formula & space group & functional & remark & result & measured \\
\hline
potassium superoxide & Immm & DFT-r2SCAN & - & volume 16.8 Å³ per atom & KO2 (I4/mmm): volume 18.16 Å³/atom (diffraction) \\
C$_8$H$_8$O$_4$F$_2$ & P-1 & r2SCAN+rVV10 & - & elastic constant (C45) -2.7 GPa; elastic constant (C46) 9.0 GPa; elastic constant (C56) -7.2 GPa & - \\
BaLaZn$_4$ & Imm2 & DFT-r2SCAN & - & mean Bader charge (Ba) 1.09 e; mean Bader charge (La) 1.34 e; mean Bader charge (Zn) -0.61 e & - \\
Li$_3$NdHo$_2$Te$_6$ & C2/m & DFT-HSE06 & 4f levels left out & calculated least direct gap 2.17 eV; calculated band gap with spin-orbit coupling 1.19 eV; calculated least direct gap with spin-orbit coupling 2.06 eV & - \\
Ca$_2$LaMg$_2$In$_2$ & R-3m & DFT-r2SCAN & - & field gradient's asymmetry (In) 0.00; quadrupole coupling size (In) 51.2 MHz; highest NQR line (In) 8.53 MHz & - \\
L12 Pd$_3$Pt & Pm-3m & DFT-HSE06 & - & calculated band gap 0.00 eV & - \\
In7RhGeO8 & F-43m & DFT-r2SCAN & - & field gradient Vzz (Rh) 0.00 ×10²¹ V/m²; field gradient Vzz (Ge) 0.00 ×10²¹ V/m² & - \\
Y$_3$RhPt$_2$Al$_2$Sn & Amm2 & DFT-r2SCAN & - & unscreened plasma energy of free electrons 3.79 eV; least unscreened plasma energy over polarisations 2.80 eV; lowest plasmon 15.10 eV; sunlight absorbed by an opaque piece 46 %; daylight through a 10 nm film 28 %; width of hyperbolic range 0.00 eV & - \\
aluminum arsenate & C222$_1$ & DFT-r2SCAN & - & formation energy -2.16 eV per atom & AlAsO4 (P3121): formation enthalpy -1431.1 kJ/mol (298.15 K) \\
As2P & Cm & r2SCAN + spin-orbit coupling & - & r2SCAN gap with the coupling 0.37 eV & - \\
CaRhGa$_2$ & Pnma & DFT-r2SCAN & - & states at the Fermi level 0.31 per eV per atom & - \\
Zr$_2$GeSiSe$_2$ & P-4m2 & DFT-r2SCAN & - & electrons per atom (filled shells, Zr 4d) 3.0; band centre from the Fermi level (filled shells, Zr 4d) -3.39 eV; electrons per atom (filled shells, Ge 4s) 1.3; band centre from the Fermi level (filled shells, Ge 4s) -9.26 eV; electrons per atom (filled shells, Ge 4p) 2.8; band centre from the Fermi level (filled shells, Ge 4p) -3.87 eV & - \\